| crystal | space group | functional | V/N [Å^3/atom] | experiment |
|---|---|---|---|---|
| vacancy-ordered double perovskite Cs2ZrBr6 | Fm-3m | r2SCAN+rVV10 | 34.9 | - |
| chalcopyrite AgGaSe2 | I-42d | r2SCAN | 24.9 | volume = 24.42 Å³/atom (diffraction) |
| Rh3Bi2Se2 | C2/m | r2SCAN | 21.2 | - |
| TlLuTe2 | R-3m | r2SCAN+rVV10 | 33.0 | - |
| MnLaSi2 | Cmcm, no. 63 | r2SCAN | 19.6 | volume = 18.86 Å³/atom (293 K, diffraction) |
| vacancy-ordered double perovskite HfCs2Cl6 | - | r2SCAN+rVV10 | 30.3 | - |
| Ca2SbBr | R-3m, no. 166 | r2SCAN+rVV10 | 31.4 | - |